DFT results

r2SCAN+rVV10 run on InB3N4 [Cm] finished: orientationally averaged effective hole mass (harmonic average) = 0.584 mₑ, G_H = 58.27 GPa, modulus of elasticity (Hill average) = 155.2 GPa, Poisson's ratio (Voigt–Reuss–Hill average) = 0.332, longitudinal sound speed in the polycrystalline material = 7.450 km/s
DFT (PBEsol) run on HfZrTi2Fe2Ru2 [P-4m2] (remark: without LO-TO splitting) finished: ω_max(Γ) = 320 1/cm
DFT (PBEsol) run on CoAu5Ga2Bi2 [P3m1] finished: DOS near E_F (about ±0.2 eV) = 0.436 states/eV per atom
PET-MAD-S 1.6 (machine-learned potential) run on AlBP2 [R3m] finished: G_H = 74.02 GPa, modulus of elasticity (Hill average) = 180.3 GPa, C11 = 199.9 GPa, C12 = 43.44 GPa, C13 = 51.33 GPa, C33 = 278.2 GPa
WC run on Te [P3121] (remark: doubtful: it relaxed to a cell whose proportions differ from the given one's by over 8%) finished: volume = 31.8 Å³ per atom [experimental value: volume 33.94 Å³/atom (diffraction)]
BLYP run on WV2C [Cmcm], ε_[100] = +3%, uniaxial finished: DOS near E_F (about ±0.2 eV) = 0.502 states/eV per atom
HISS+SOC run on LaYSbBi [R3m], +1% uniaxial strain along [11-20] finished: DOS near E_F (about ±0.2 eV) = 0.105 states/eV per atom
rVV10 run on C2H4N2NiO4 [P21/c] (remark: not the ground state; doubtful) finished: orientationally averaged effective hole mass (harmonic average) = 5.614 mₑ